* MgMn(CO3)2 (R-3): r2SCAN+U mean atomic volume 10 A^3/atom
* Sr3GeO5 (P4/ncc): r2SCAN mean atomic volume 15 A^3/atom
* Ba3Zn2As4 (C2/m): r2SCAN+rVV10 mean atomic volume 28 A^3/atom; vs lab value: volume = 28.08 Å³/atom (296 K, diffraction)
* YMoO3 (Pnma): r2SCAN+U mean atomic volume 12 A^3/atom
* SrMgB2O5 (P21/c): r2SCAN mean atomic volume 11 A^3/atom
* As2Se3 (Pnma): r2SCAN+rVV10 mean atomic volume 25 A^3/atom; vs lab value: As2Se3 (P21/c): volume = 25.62 Å³/atom (diffraction)
* Ag5(PO4)Te (P4/nmm): r2SCAN mean atomic volume 16 A^3/atom
* GeTe2F12 (Pnnm): r2SCAN mean atomic volume 16 A^3/atom
* FeTa2F12 (P-1): r2SCAN+U+rVV10 mean atomic volume 13 A^3/atom
* ZrNbC2 (R-3m): r2SCAN mean atomic volume 12 A^3/atom
* Gd3SbO7 (Cmcm): r2SCAN mean atomic volume 14 A^3/atom
* Ba2Cu2ZrS5 (C2/m): r2SCAN mean atomic volume 22 A^3/atom
* SrBiCuOSe2 (P21/m): r2SCAN mean atomic volume 22 A^3/atom
* LaCoN3 (P-1): r2SCAN mean atomic volume 15 A^3/atom
* SiSeS (Ima2): r2SCAN+rVV10 mean atomic volume 26 A^3/atom
* Sr2MgWO6 (I4/m): r2SCAN mean atomic volume 12 A^3/atom
* lithium lutetium fluoride (LiLuF4) (I41/a): r2SCAN mean atomic volume 11 A^3/atom
* CsNa2Be6(BO3)5 (C2): r2SCAN mean atomic volume 11 A^3/atom; vs lab value: volume = 11.24 Å³/atom (293 K, diffraction)
* In2GeSe4 (C2/m): r2SCAN+rVV10 mean atomic volume 25 A^3/atom
* huntite-type neodymium gallium borate: r2SCAN mean atomic volume 10 A^3/atom; vs lab value: volume = 9.77 Å³/atom (diffraction)
* SrGeBr4 (C2): r2SCAN+rVV10 mean atomic volume 33 A^3/atom
* Sr3MnN3 (P63/m): r2SCAN mean atomic volume 19 A^3/atom
* Ce2O2S (P-3m1): r2SCAN mean atomic volume 19 A^3/atom
* LiInRh4O8 (F-43m): r2SCAN mean atomic volume 12 A^3/atom